## TiCr3B8 in R3m
r²SCAN results
relative change in magnetic moments Δm/m at ΔV/V = +1%: 6.65 %

## SrPtS2 in Cmcm
r²SCAN results
mass per unit volume: 6.04 g/cm^3
decomposition energy ΔEd (compound minus competing phases): 160 meV/atom
cohesive energy of the solid: 4.69 eV per atom

## Al7B16 in Pmmm, non-spin-polarized
r²SCAN results
ΔEf: -0.04 eV per atom

## MnSO4·H2O in C2/c
r²SCAN+U results
mean atomic volume: 10.7 Å^3/atom
experimental value: volume = 10.59 Å³/atom (diffraction)

## Zr3Cu5 in P-1
r²SCAN results
mass per unit volume: 7.73 g/cm^3
decomposition energy ΔEd (compound minus competing phases): 80 meV/atom
cohesive energy of the solid: 4.67 eV per atom
total density of states (TDOS) at EF: 0.66 per eV per atom

## Mg3W7N12 in P-31m
GGA-PBEsol results
bulk modulus: 277 GPa

## Sc2Sn3N4 in P21/m
r²SCAN+rVV10 results
mass per unit volume: 6.16 g/cm^3
decomposition energy ΔEd (compound minus competing phases): 113 meV/atom
cohesive energy of the solid: 5.12 eV per atom
total density of states (TDOS) at EF: 0.10 per eV per atom

## Ca2Mg4NiSe7 in R-3m
r²SCAN results
total magnetic moment per atom: 0.00 μ_B/atom